First-principles data

* HgZnS2, (100) film, about 10 Å thick (on the ordered crystal's own axes), with Te for the outermost S: PBEsol+D3 theoretical minimum direct energy gap 1.510 eV
* CaH4Pt (100) surface (space group Immm, orthorhombic), 3.9-Å-thick slab: GLLB-SC theoretical minimum direct energy gap 5.442 eV
* InSnI3 (space group C2/m), (110) surface, 8.6 Å film: HSE06 theoretical minimum direct energy gap 2.727 eV
* Al4As2PSb (space group I-42m, tetragonal): SG4 theoretical minimum direct energy gap 0.981 eV
* CdGa2SnO6 (space group C2/c): LDA theoretical minimum direct energy gap 1.674 eV
* Br2Cl2MgRb2 (100) surface (space group I4/mmm, tetragonal), 5.0-Å-thick slab: HSEsol theoretical minimum direct energy gap 5.378 eV
* Hf2Se10TiZr2 (space group Cm, monoclinic): r2SCAN+D3(BJ) theoretical minimum direct energy gap 0.408 eV
* AgBi2ClS3 (010) surface (space group P21/m, monoclinic), 7.9-Å-thick slab: HSE06@PBE theoretical minimum direct energy gap 1.887 eV
* Bi2S2Se (space group R-3m, rhombohedral), sheet, 2L: N12-SX theoretical minimum direct energy gap 1.734 eV
* 4H-CSi (space group P63mc, hexagonal): LDA theoretical minimum direct energy gap 3.305 eV [experiment: CSi (3C, F-43m): smallest direct gap 6.0 eV (298 K)]
* Cs2H5N (010) surface (space group Cm, monoclinic), 4.4-Å-thick slab: sX-LDA theoretical minimum direct energy gap 3.020 eV
* Al2MoN4W (11-20) surface (space group P3m1, trigonal), 6.0-Å-thick slab: HSE06 theoretical minimum direct energy gap 1.075 eV
* PS3Zn (space group R-3, rhombohedral), sheet, 4L: r2SCAN+D3(BJ) theoretical minimum direct energy gap 2.908 eV
* Al4P2AsSb (space group P3m1): HSE06 theoretical minimum direct energy gap 1.130 eV
* IO6PbSc (11-20) surface (space group P312, trigonal), 8.1-Å-thick slab: r²SCAN theoretical minimum direct energy gap 2.516 eV
* Cu2SSe2Si (space group Cmc21, orthorhombic): GGA-PBEsol theoretical minimum direct energy gap 0.886 eV
* S2Si (010) surface (space group Pna21, orthorhombic), 11.6-Å-thick slab: r²SCAN theoretical minimum direct energy gap 3.028 eV
* ZnO (space group Pnma): HSE06 theoretical minimum direct energy gap 2.545 eV [experiment: ZnO (P63mc): band gap 3.4 eV (298 K)]
* As2Ga3InN2 (11-20) surface (space group P3m1, trigonal), 5.4-Å-thick slab: HSE03 theoretical minimum direct energy gap 1.330 eV
* Rb2PdO2 (space group Cmc21), (010) surface, 11.2 Å film: HSE06 theoretical minimum direct energy gap 1.376 eV
* AuLa3S6 (space group P-1, triclinic): HSE06 theoretical minimum direct energy gap 1.843 eV
* AlN (space group P42/mnm), (110) surface, 13.1 Å film: HSE06 theoretical minimum direct energy gap 3.763 eV [experiment: AlN (F-43m): smallest direct gap 5.93 eV (film, spectroscopic ellipsometry)]
* BrILi2 (space group Cm, monoclinic): GGA-PBEsol theoretical minimum direct energy gap 4.184 eV
* AuCdRbS2 (001) surface (space group Pcca, orthorhombic), 10.4-Å-thick slab: r²SCAN theoretical minimum direct energy gap 0.860 eV